Computed values

Hf5S (C2/m) / MACE-MPA-0 (machine-learned potential) / volume: 20.9 Å³/atom
NaMoCl6 (R-3), +1% uniaxial strain along [0001] / OFR2 / net moment: 0.12 μB/atom
intermetallic Cu9Sn2Rh (No. 71) / PBEsol / longitudinal speed of sound in a polycrystal: 4.548 km/s / transverse speed of sound in a polycrystal: 2.034 km/s / elastic Debye temperature: 289.1 K
lead(IV) oxide (PbO2) (No. 58) / r2SCAN / lowest optical phonon at the zone centre (negative if imaginary): 51.78 cm⁻¹
HfPtSSe3 (P3m1), at 3 GPa / rVV10 (remark: without LO-TO splitting) / top optical phonon: 291 cm-1
intermetallic Ni3In2Ag (No. 191) / AM05 / energy of formation: 0.04 eV/atom
Na2RaSiS4 (No. 121) / OFR2 / mean electron mass: 0.49 m_e
zinc-blende ZnSe (No. 216), +1.5% [110] uniaxial strain / HSEsol / calculated smallest direct gap: 2.213 eV; vs expt.: unstrained ZnSe (F-43m): band gap = 2.6 eV (300 K)
cesium zinc phosphide Cs4ZnP2 (No. 166), (0001) in-plane biaxial strain of +1.6%, no out-of-plane cell relaxation / r2SCAN / energy relative to the unstrained cell: 2.298 meV/atom / mean in-plane stress, positive in tension: 0.514 GPa
indium gallium bismuth oxide InGaBi2O8 (No. 2) / MACE-MPA-0 (machine-learned potential) / energy of formation: -1.32 eV/atom
Cd3S2Se (No. 71) / WC / density of states within about 0.2 eV of the Fermi level: 0.175 states/eV per atom
CaLaPrZn (I4/mmm) / BEEF-vdW / energy of formation: -0.05 eV/atom
cadmium telluride (CdTe) (No. 8) / PET-OMat-S (machine-learned potential) / highest zone-centre vibration of the computed cell: 141.9 cm⁻¹
intermetallic SrMgAg2Zn2 (No. 164) / OFR2 / energy of formation: -0.22 eV/atom
Ga3AlP2Sb2 (No. 160) / SevenNet-0 (machine-learned potential) / shear modulus (Hill average): 18.30 GPa / Young's modulus (Hill average): 48.67 GPa / elastic constant C11: 75.27 GPa / elastic constant C12: 34.18 GPa / elastic constant C13: 30.46 GPa / elastic constant C33: 89.43 GPa
TiNbMoAl (P4mm) / PBEsol / phonon-limited resistivity at 300 K: 23.4 μΩ cm
In3Sn2 (P-3m1) / SOGGA11 (remark: without LO-TO splitting) / top optical phonon: 120 cm-1
Co4GeSi (No. 123), lattice parameters set to Pt4GeSi values / r2SCAN (remark: doubtful) / lowest optical phonon at the zone centre (negative if imaginary): -85.83 cm⁻¹
indium gallium phosphide InGaP2 (No. 65) / r²SCAN+D3(BJ) / static permittivity: 11.2
AlSc3GaN5 (R3m) / PBEsol (remark: without LO-TO splitting) / top optical phonon: 698 cm-1
scandium tantalum phosphide ScTaP2 (No. 166), lattice parameters set to ScZrP2 values / HSEsol+SOC / density of states within about 0.2 eV of the Fermi level: 0.332 states/eV per atom / mean Fermi velocity: 5.647 10⁵ m/s
NbSi4GeC4 (Cm) / GFN1-xTB (tight binding) / density of states within about 0.2 eV of the Fermi level: 0.582 states/eV per atom
alpha-Sn (Fd-3m) / PET-OMat-S (machine-learned potential) / volume: 36.8 Å³/atom; vs expt.: volume = 34.19 Å³/atom (diffraction)
magnesium zinc cadmium oxide MgZn5CdO7 (No. 8) / GW (G₀W₀@r²SCAN) / calculated smallest direct gap: 2.266 eV
lead aluminum hafnium selenide PbAl2HfSe6 (No. 148) / HSE06 / calculated band gap: 2.02 eV
SnGe7C2 (No. 119), under biaxial strain of +2% in the (100) plane / LDA / volume: 18.6 Å³/atom
cadmium strontium tungsten oxide Cd2SrWO6 (No. 12) / r2SCAN / mean distance from the Cd site to its 5 nearest neighbours: 2.302 Å
intermetallic Zr3Au2Ga (No. 123) / HSE06 / volume: 19.1 Å³/atom
magnesium cadmium sulfide MgCd3S4 (No. 160), under biaxial strain of -1.5% in the (10-10) plane / PBEsol (remark: without LO-TO splitting) / top optical phonon: 367 cm-1
NbRuCu4 (F-43m) / PBEsol / lowest optical phonon at the zone centre (negative if imaginary): 108.5 cm⁻¹ / electron-phonon coupling constant λ: 0.222 / electrons' mean free path at 300 K: 7.158 nm
yttrium nickel silicide YNiSi (No. 187) / OFR2 / volume: 17.7 Å³/atom
barium calcium sulfide Ba4CaS5 (No. 166) / MACE-MPA-0 (machine-learned potential) / shear modulus (Hill average): 26.11 GPa / Young's modulus (Hill average): 65.66 GPa / elastic constant C11: 76.75 GPa / elastic constant C12: 27.20 GPa / elastic constant C13: 30.85 GPa / elastic constant C33: 74.78 GPa